Simulation summary

* SnGe3Si2N8 (Pm, monoclinic): DFT-PBEsol volume 12 A^3/atom
* Al3P2As (P3m1, trigonal), sheared by +4.5% between the [1-100] and [11-20] axes: GW (G0W0@LDA) calculated direct gap Eg,dir 2.750 eV
* AlGaScN3 (P3m1, trigonal): PET-OMat-S (machine-learned potential) ΔHf -1.1 eV per atom
* NbTiSr2O6 (P4/mmm, tetragonal), -1% (001) biaxial strain: r2SCAN+rVV10 calculated band gap 0.0 eV
* BaNa2NI (P4/mmm, tetragonal): DFT-PBEsol B0 32 GPa
* Cd3SiO5 (P4/nmm, tetragonal): PBE+D3 conduction-band effective mass 0.25 m_e
* CuCdSn2O6 (R3): MACE-MPA-0 (machine-learned potential) volume 13 A^3/atom
* fcc Co: DFT-r2SCAN elastic stiffness constant C12 176.6 GPa, elastic stiffness constant C44 171.6 GPa, max. atomic spin moment ms 1.892 μ_B, Poisson's ratio from the Hill-averaged bulk and shear moduli 0.280, longitudinal wave velocity of the polycrystalline aggregate 6.339 km/s, S-wave velocity of the polycrystalline material 3.504 km/s [experiment: C12 160 GPa (298 K), C44 92 GPa (298 K), Poisson's ratio 0.337 (β (fcc), 298 K); Co (P63/mmc): transverse speed of sound 3000 m/s; Co (cubic close-packed (fcc), nanocrystalline, Fm-3m): ordered moment 1.8 μB (film, 21.6 nm, for Co, 300 K, SQUID magnetometry); Co (hcp, P63/mmc): longitudinal speed of sound 5798 m/s (polycrystal)]
* ordered Cd0.5Zn0.5Te (Cm, monoclinic), -1.5% (001) biaxial strain: HSE06@PBE calculated direct gap Eg,dir 1.638 eV
* AgTi (Pm-3m, cubic): WC B0 132 GPa
* CdNiBa2C6 (Fm-3m, cubic): MACE-MPA-0 (machine-learned potential) volume 16 A^3/atom
* Ni2Pt2SiGe3 (Pm, monoclinic), uniaxial [010] strain of +2.4%: DFT-PBEsol volume 15 A^3/atom
* Ni3AgCu2Sn2 (Cmmm), +1.6% biaxial strain in the (100) plane: DFT-PBE distance from tin to the furthest atom in its first coordination sphere 2.919 Å, lattice strain perpendicular to the (100) planes -2.076 %
* ordered Cd0.75Zn0.25Te (Cm, monoclinic), -1.5% (001) biaxial strain: bond-order (force field) volume 32 A^3/atom
* BiMg14LiO16 (P4/mmm, tetragonal), -1% (001) biaxial strain: DFT-PBEsol total energy per atom referenced to zero strain 2.135 meV per atom, average in-plane normal stress (+ tensile, − compressive) -3.232 GPa
* rock salt InN (Fm-3m, cubic): RPBE volume 13 A^3/atom [experiment: InN (P63mc): volume 15.39 Å³/atom (diffraction)]